Simulation summary

Within GLLB-SC, rhombohedral magnesium cyanamide (space group R-3m) (+0.5% uniaxial strain along [0001]) is found to have a calculated min. direct gap of 7.212 eV.
orthorhombic Ga5Sb3Se3 (space group Pmm2) was studied in PBE0, where its calculated min. direct gap equals 1.396 eV.
Within vdW-DF2, cubic Cs2SrCaCl6 (space group Fm-3m) is found to have a calculated min. direct gap of 4.895 eV.
orthorhombic Mg2GaPN4 (space group Pmn21) (-1.6% biaxial strain in the (001) plane) was studied in AK13, where its calculated min. direct gap equals 3.864 eV.
Within HSE06, GeSb4Se7 (space group P-3m1) (+1.5% shear strain between [1-100] and [0001]) is found to have a calculated min. direct gap of 0.370 eV.
InGa2Al3As4Sb2 (space group Cm) (-1.5% uniaxial strain along [100]) was studied in r2SCAN, where its calculated min. direct gap equals 0.558 eV.
hexagonal Cd2ZnS3 (space group P63mc) was studied in HSE06, where its calculated min. direct gap equals 2.375 eV.
Within r²SCAN+D3(BJ), cubic tetrafluorosilane (space group I-43m) (at 4 GPa) (remark: doubtful) is found to have a calculated min. direct gap of 9.798 eV.
Within rVV10, monoclinic In2BiSbS2 (space group Cm) (-3% uniaxial strain along [010]) is found to have a calculated min. direct gap of 0.486 eV.
Within PBEsol, trigonal LaHfSbO6 (space group P312) is found to have a calculated min. direct gap of 3.407 eV.
In experiments on GaAl3N4 (alloy, P63mc), the band gap is 5.2 eV (film, doped, 295 K, photoluminescence). Within DD-RSH-CAM, orthorhombic GaAl3N4 (space group Amm2) (+2% uniaxial strain along [100]) is found to have a calculated min. direct gap of 5.217 eV.
InB4NAs4 (space group R3m) (-2.4% biaxial strain in the (10-10) plane) was studied in HSE06, where its calculated min. direct gap equals 1.088 eV, its elastic strain energy equals 18.32 meV per atom and its average in-plane normal stress (+ tensile, − compressive) equals -9.044 GPa.
CuAg3Si2Se6 (space group P1) was studied in PBEsol, where its calculated min. direct gap equals 0.587 eV.
orthorhombic yttrium indium oxide (space group Pnma) (at 3 GPa) was studied in r2SCAN, where its calculated min. direct gap equals 3.551 eV.
Within HSE06, NaLiBe2Sb2 (space group P-3m1) (+1.2% uniaxial strain along [11-20]) is found to have a calculated min. direct gap of 2.186 eV, an elastic strain energy of 1.048 meV per atom and a uniaxial stress σ (positive in tension) of 1.383 GPa.
Within r²SCANh+SOC, hexagonal caesium dichloroiodide (space group P63/mmc) is found to have a calculated min. direct gap of 3.207 eV.